Simulation summary

Within SOGGA, Ni2Fe2Zr7Hf5 (space group C2) (remark: doubtful: it includes the strain energy of another functional's geometry) is found to have a formation energy of -0.14 eV per atom.

Within HSE06, Ti4In3 (space group P63/m) (remark: doubtful: it includes the strain energy of another functional's geometry) is found to have a formation energy of -0.10 eV per atom.

Within r²SCAN, calcium zirconate (space group R-3) is found to have a formation energy of -3.58 eV per atom. In the lab, CaZrO3 (Pnma) shows a formation enthalpy of -1767 kJ/mol (298 K, Kubaschewski's thermochemical tables).

Within MACE-MPA-0 (machine-learned potential), HfGa2MgO6 (space group R3) is found to have a formation energy of -2.63 eV per atom.

Within r²SCAN, ZnHg2SSe2 (space group Cmc21) is found to have a formation energy of -0.48 eV per atom.

Within r²SCAN, Co3RhAs4S4 (space group R3) is found to have a formation energy of -0.55 eV per atom.

Cu4AgLi3Ba4As8 (space group I-42m) was studied in HSE06, where its formation energy equals -0.73 eV per atom.

GaAl3P3Sb (space group Amm2) was studied in HSE06, where its formation energy equals -0.52 eV per atom.

Within r2SCAN+SOC, Al4HfZr2C6 (space group R-3m) (remark: doubtful: it includes the strain energy of another functional's geometry) is found to have a formation energy of -0.65 eV per atom.

Within MS1, Rh8V (space group I4/mmm) (remark: doubtful: it includes the strain energy of another functional's geometry) is found to have a formation energy of -0.20 eV per atom.

Within HSE06, SnO2 (space group P6322) is found to have a formation energy of -1.34 eV per atom. In the lab, SnO2 (P42/mnm) shows a formation enthalpy of -577.6 kJ/mol, or -1.995 eV/atom (298 K).

Within r²SCAN, Cs2CuNbS4 (space group Fddd) is found to have a formation energy of -1.31 eV per atom.

LiH3SO (space group C2/m) was studied in LDA (remark: doubtful: it includes the strain energy of another functional's geometry), where its formation energy equals -0.97 eV per atom.

NiSrSi2 (space group R3m) was studied in r2SCAN+rVV10, where its formation energy equals -0.52 eV per atom.

Within PBEsol, Pd7V5 (space group C2/m) is found to have a formation energy of -0.24 eV per atom.

Within HSE06, CaPdCuZn (space group R3m) (remark: doubtful: it includes the strain energy of another functional's geometry) is found to have a formation energy of -0.46 eV per atom.

Within mBEEF, YMn2B2 (space group I4/mmm) (remark: doubtful: it includes the strain energy of another functional's geometry) is found to have a formation energy of -0.24 eV per atom.

Ga4ZnMg3Sc8 (space group Pm-3m) was studied in r²SCAN, where its formation energy equals -0.43 eV per atom.

Sn2Ca6NF (space group Fm-3m) was studied in LDA, where its formation energy equals -1.48 eV per atom.

Au4Rb3Cs (space group R-3m) was studied in PET-OMat-S (machine-learned potential), where its formation energy equals -0.30 eV per atom.

Within PET-OMat-S (machine-learned potential), La5RuSn2 (space group Pbam) is found to have a formation energy of -0.61 eV per atom.

Within PBEsol, Ag3Pd2Mg3 (space group P-62m) is found to have a formation energy of -0.36 eV per atom.

Fe3Mg2P (space group R-3m) was studied in PET-OMat-S (machine-learned potential) (remark: not the ground state), where its formation energy equals -0.21 eV per atom.

CaHf4Zn5 (space group P4/mmm) was studied in PET-MAD-S 1.6 (machine-learned potential), where its formation energy equals -0.21 eV per atom.

Ca2SiSe4 (space group Cmmm) was studied in mBEEF, where its formation energy equals -1.26 eV per atom.

GaRhLa (space group P4/nmm) was studied in HSE06 (remark: doubtful: it includes the strain energy of another functional's geometry), where its formation energy equals -0.94 eV per atom.

ZnCu5Au4 (space group C2/m) was studied in BLYP (remark: doubtful: it includes the strain energy of another functional's geometry), where its formation energy equals 0.01 eV per atom.

Within PBEsol, CdMg2CaTe2Se2 (space group I4/mmm) is found to have a formation energy of -1.01 eV per atom.

GaFe (space group R-3m) was studied in r2SCAN+rVV10 (remark: doubtful: it includes the strain energy of another functional's geometry), where its formation energy equals -0.12 eV per atom.

strontium molybdate(IV) (space group Imma) was studied in MS1, where its formation energy equals -2.45 eV per atom. When SrMoO3 (Pm-3m) is measured, the formation enthalpy is -306 kcal/mol (298 K).

Sn2Al2GaRhSc3 (space group Amm2) was studied in AM05 (remark: doubtful: it includes the strain energy of another functional's geometry), where its formation energy equals -0.70 eV per atom.

Cu2Pt3 (space group P-3m1) was studied in r²SCAN, where its formation energy equals -0.13 eV per atom.